First-principles data

InScGe2O7 (space group C2, #5), C2 order with 100% unlike pairs by HSE06 → cell volume per atom 12.7 Å3/atom
AuAg (space group Pm-3m) by r²SCAN → cell volume per atom 17.6 Å3/atom
Ag2ScAlO4 (space group R-3m, #166) by r²SCAN → cell volume per atom 12.4 Å3/atom
MnCu2 (space group P21/m, #11) by SevenNet-l3i5 (machine-learned potential) (remark: doubtful: it relaxed to a cell whose proportions differ from the given one's by over 8%) → cell volume per atom 12.6 Å3/atom
Ga8C4S2TeSe (space group Imm2, #44) by PET-OMAD-S (machine-learned potential) → cell volume per atom 14.2 Å3/atom
C54 RuAl2, -1% biaxial strain in the (001) plane by optB86b-vdW → cell volume per atom 13.7 Å3/atom
TaMo3Ru10Co2 (space group I4/mmm, #139), at 5 GPa by r²SCAN → cell volume per atom 13.5 Å3/atom
UIrGa5 (space group P4/mmm, #123), +1.5% uniaxial strain along [100] by r²SCAN → cell volume per atom 17.9 Å3/atom [lab value: unstrained UIrGa5 (P4/mmm): volume 17.96 Å³/atom (diffraction)]
Si2N2O (space group Cmc21) by HSE06 → cell volume per atom 11.9 Å3/atom [lab value: volume 11.81 Å³/atom (diffraction)]
SbTeO (space group I4/mmm, #139) by MS0 → cell volume per atom 21.9 Å3/atom
CH4N2O (space group P21212, #18) by rVV10 → cell volume per atom 8.4 Å3/atom
C10H6N4O4 (space group Fmmm, #69), at 1.5 GPa by LDA → cell volume per atom 8.4 Å3/atom [lab value: C10H6N4O4 (Fmmm) at ambient pressure: volume 9.86 Å³/atom (293 K, diffraction)]
CS14 (space group R-3m, #166), at 8 GPa by r²SCAN+D3(BJ) → cell volume per atom 19.2 Å3/atom [lab value: CS14 (R-3m) at ambient pressure: volume 25.30 Å³/atom (diffraction)]
Al3B3N3SbP2 (space group P31m, #157), +0.75% biaxial strain in the (0001) plane by HSE06 → cell volume per atom 12.4 Å3/atom
Ag3Cu5 (space group Cm) by HSE06 → cell volume per atom 14.3 Å3/atom
Sc3TiN2 (space group P63/mmc, #194), at 6 GPa by PBEsol → cell volume per atom 13.8 Å3/atom
Ba2PbUO6 (space group Fm-3m) by r²SCAN → cell volume per atom 18.0 Å3/atom
Ru2NiAl2 (space group I4mm, #107) by r²SCAN → cell volume per atom 12.8 Å3/atom
S (space group R-3m, #166), at 1.5 GPa by r²SCAN+D3(BJ) → cell volume per atom 20.2 Å3/atom [lab value: S (Fddd) at ambient pressure: volume 25.78 Å³/atom (diffraction)]
B6NP4As (space group P3m1, #156), at 10 GPa by PBEsol → cell volume per atom 10.4 Å3/atom
In2BiS (space group R-3m) by PBEsol → cell volume per atom 25.8 Å3/atom
Co2AgSi4 (space group R-3m, #166) by LDA → cell volume per atom 13.6 Å3/atom
BaNiO2 (space group Cmcm, #63), +0.8% biaxial strain in the (100) plane by HSE06 → cell volume per atom 15.9 Å3/atom [lab value: unstrained BaNiO2 (Cmcm): volume 15.58 Å³/atom (diffraction)]
Ta3Cu5 (space group Cmmm) by PET-OMat-S (machine-learned potential) (remark: doubtful: it relaxed to a cell whose proportions differ from the given one's by over 8%) → cell volume per atom 14.4 Å3/atom
CdCr2SnO6 (space group R3, #146) by r²SCAN → cell volume per atom 11.0 Å3/atom
V3Nb3Ge2Si (space group P-62m, #189), at 5 GPa by PBEsol → cell volume per atom 14.5 Å3/atom
HfTiSiGe (space group P21/m, #11), +0.8% biaxial strain in the (001) plane by r²SCAN → cell volume per atom 16.6 Å3/atom
BaFeRhO6 (space group P312, #149), at 4.5 GPa by BLYP (remark: doubtful) → cell volume per atom 14.2 Å3/atom
Ta5C3P2 (space group R-3m, #166), +3% uniaxial strain along [0001] by PBEsol → cell volume per atom 12.8 Å3/atom
SiGe7 (space group P-4m2), +1.5% uniaxial strain along [001] by MACE-MPA-0 (machine-learned potential) → cell volume per atom 23.0 Å3/atom
Pt4Ag2Se3S3 (space group P3m1, #156) by PBEsol → cell volume per atom 18.9 Å3/atom
Al9In3N2 (space group P-3m1, #164) by r²SCAN → cell volume per atom 17.3 Å3/atom